Within DFT-PBE, orthorhombic ordered Hf0.25Ti0.25Zr0.5O2 (space group C222) is found to have a lattice constant a of 5.604 Å, a lattice constant b of 10.50 Å, a lattice constant c of 5.610 Å, a density of 5.400 g/cm³ and a mean distance to the nearest neighbour of 2.023 Å. Within DFT-HSE06, Pb2TiSnO6 (space group P4/mmm) is found to have a calculated smallest direct gap of 3.016 eV. Within DFT-PBE, cubic MnCrGa2 (space group Fm-3m) is found to have a density of states within about 0.2 eV of the Fermi level of 0.545 states/eV per atom, a mean Fermi velocity of 3.756 10⁵ m/s, a spin polarisation near the Fermi level of -53.80 % and a largest spin moment on one atom of 2.627 μB. Within DFT-PBE, GaFeO3 (space group R32) (remark: not the ground state) is found to have a largest spin moment on one atom of 4.033 μB. When GaFeO3 (Pc2_1n, Pna21) is measured, the ordered moment is 3.9 μB (for Fe, Fe1 site). Within DFT-HSE06, trigonal AlBN2 (space group P3m1) is found to have a calculated band gap of 5.51 eV. SiO2 (space group C2/c) (+0.8% biaxial strain in the (010) plane) was studied in DFT-PBE, where its energy relative to the unstrained cell equals 0.330 meV/atom and its mean in-plane stress, positive in tension equals 0.692 GPa. Within SevenNet-0 (machine-learned potential), zinc-blende CdTe (space group F-43m) (remark: without LO-TO splitting) is found to have a highest zone-center phonon frequency of 127 cm⁻¹. Experiment gives CdTe (F-43m) a highest zone-centre phonon of 141 cm⁻¹ (Raman scattering). A nanosheet of VSn2PtS8 was studied in DFT-HSE06, where its net magnetic moment equals 0.08 μB per atom. orthorhombic ordered NbAs0.5P0.5 (space group Imm2) (-2.25% biaxial strain parallel to (001), zero out-of-plane strain) was studied in DFT-PBE, where its density of states within about 0.2 eV of the Fermi level equals 0.186 states/eV per atom, its energy relative to the unstrained cell equals 25.31 meV/atom and its mean in-plane stress, positive in tension equals -11.05 GPa. Within DFT-PBE, orthorhombic Sr2BiNbO6 (space group Pmm2) (remark: doubtful: it includes the strain energy of another functional's geometry) is found to have a formation energy of -2.32 eV per atom. orthorhombic BaSnZr2O6 (space group Pmm2) ((010) plane strained biaxially by -1.2%) was studied in DFT-PBE (remark: doubtful), where its hole mass (harmonic mean over directions) equals 2.181 m_e. orthorhombic Ta2Nb3C2N3 (space group Amm2) was studied in DFT-PBE, where its formation energy equals -0.81 eV per atom.